First-principles data

crystal, symmetry, theory, theoretical VBM–CBM gap [eV], experiment
copper tantalum sulfide CuTaS₃, "Pnma, No. 62", hybrid DFT (HSE06), 1.1, "optical gap 1.0 eV (roughly, at an unstated temperature, by diffuse reflectance, on a powder)"
strontium antimonide Sr₃Sb₄, "Fdd2, No. 43", hybrid DFT (HSE06), 0.7, -